Calculated properties

PET-MAD-S 1.6 (machine-learned potential) predicts that AuCu3-type YIn3 (space group Pm-3m, no. 221) (+0.5% biaxial strain in the (001) plane) has a volume of 24.7 Å3/atom. When unstrained YIn3 (Pm-3m) is measured, the volume is 24.33 Å³/atom (diffraction). MS2 gives SiSn (space group P-6m2, no. 187) (+2.25% biaxial strain in the (0001) plane, other dimensions held) a strain energy of 13.51 meV per atom and a half-trace of the in-plane stress tensor (compression negative) of 3.410 GPa. MACE-MPA-0 (machine-learned potential) gives alpha-GeTe (-1% biaxial strain in the (0001) plane) a strain energy of 1.193 meV per atom and a half-trace of the in-plane stress tensor (compression negative) of -0.662 GPa. PBEsol on HSE06 bands + SOC gives ZnGeN2 (space group R-3m, no. 166) (remark: doubtful) a mobility of holes parallel to the basal plane at T = 300 K of 52.44 cm²/Vs, an out-of-plane (c-axis) hole mobility at 300 K of 91.09 cm²/Vs, an average hole drift mobility in the plane of strain at 300 K of 52.44 cm²/Vs and a μh,⊥ (⊥ to strained plane, T = 300 K) of 91.09 cm²/Vs. PET-OMAD-S (machine-learned potential) gives anatase TiO2 (space group I41/amd) (at 4.5 GPa) a volume of 11.0 Å3/atom. In experiments on TiO2 (I41/amd) at ambient pressure, the volume is 11.35 Å³/atom (298 K, diffraction). revPBE predicts that hexagonal ReB2 (space group P6_3/mmc, no. 194) has an electronic density of states near the Fermi level (within about 0.2 eV) of 0.210 states/eV per atom. DFT-PBEsol predicts that BaSrNBr (space group P2/m) (remark: doubtful) has a hole effective mass mh* harmonically averaged over directions of 1.489 mₑ. WC gives NiZn3 (space group P4/mmm, no. 123) (on the lattice of NiCu3) (remark: doubtful) an average band velocity magnitude at EF of 6.743 10⁵ m/s.